formula  space group  case  theory  result  lab value
tetragonal copper oxide (CuO)  P4₂/mmc  +2.25% biaxial strain in the (110) plane  DFT (PBEsol)  average DOS within approximately ±0.2 eV of the Fermi level 0.563 states/eV per atom; mean Fermi speed 2.971 10⁵ m/s; strain energy Es 4.409 meV per atom; mean in-plane stress σ∥ (positive = tensile) 2.967 GPa  -
hexagonal intermetallic La₆CoSn₂  P6̄2m  +0.75% biaxial strain in the (0001) plane  DFT (r2SCAN)  cell length a 8.527 Å; lattice constant c 4.443 Å; density 6.705 g cm⁻³; average nearest-neighbor distance 3.171 Å; minimum first-shell distance around Co 2.908 Å; maximum distance from Co to its first-shell neighbors 2.908 Å  -
rhombohedral copper selenide (Cu₃Se₂)  R32  -  hybrid DFT (HSE06)  atomic volume 17.1 A^3/atom  Cu3Se2 (P-421m): volume 17.54 Å³/atom (diffraction)
rhombohedral COTe  R3m  at 1 GPa  rVV10  wavenumber of the lowest-lying optical phonon at the Brillouin zone centre (negative if imaginary) 96.62 cm^-1  -
orthorhombic lutetium manganese boride (LuMn₂B₆)  Immm  -  DFT (r2SCAN)  magnetization M 0.35 Bohr magnetons per atom  -
orthorhombic Li₂Si₃O₇  Pbcm  -1.6% uniaxial strain along [100]  DFT (PBEsol)  atomic volume 12.0 A^3/atom  unstrained Li2Si3O7 (Pbcm): volume 11.95 Å³/atom (298 K, diffraction)
Cs4Au2AsP  Amm2  -2.4% uniaxial strain along [100], other dimensions held  hybrid DFT (HSE06)  electron band mass 0.40 mₑ  -
orthorhombic barium strontium rhodium oxide (BaSr₂RhO₅)  Immm  -  OFR2  calculated VBM–CBM gap 0.00 eV  -